| Crystal | Space group | Case | Functional | Remark | Result | experiment |
|---|---|---|---|---|---|---|
| tetragonal Fe5Co2Pd | I-4m2 | biaxial ε_∥ = +1%, (001) plane | EAM (force field) | - | E_strain 1.258 meV per atom; average of the two in-plane principal stresses (tension taken as positive) 1.696 GPa | - |
| rhombohedral Co2RuAl4 | R3m | - | MACE-MPA-0 (machine-learned potential) | - | lowest optical phonon frequency at Γ (imaginary shown as negative) 53.68 1/cm | - |
| Al8Pb | I4/mmm | on the lattice of Al8Ge | PBEsol+D3(BJ) | - | N(E) within ~0.2 eV of E_F 0.398 states/eV per atom | - |
| orthorhombic FeSe2 | - | - | MACE-MPA-0 (machine-learned potential) | - | cell volume per atom 16.3 A^3/atom | volume = 16.51 Å³/atom (148 K, diffraction) |
| W2C | P-31m | +2% biaxial strain in the (11-20) plane | AM05 | - | N(E) within ~0.2 eV of E_F 0.591 states/eV per atom; E_strain 18.55 meV per atom; average of the two in-plane principal stresses (tension taken as positive) 11.81 GPa | - |
| orthorhombic SeOCl2 | Pca2_1 | - | rev-vdW-DF2 | - | cell volume per atom 22.7 A^3/atom | - |
| cubic TaAg3 | Fm-3m | - | HSE06 | - | calculated band-gap energy 0.00 eV | - |
| hexagonal VNiBi | P6_3/mmc | - | optB88-vdW | not the ground state; doubtful: it includes the strain energy of another functional's geometry | formation energy 0.31 eV atom⁻¹ | - |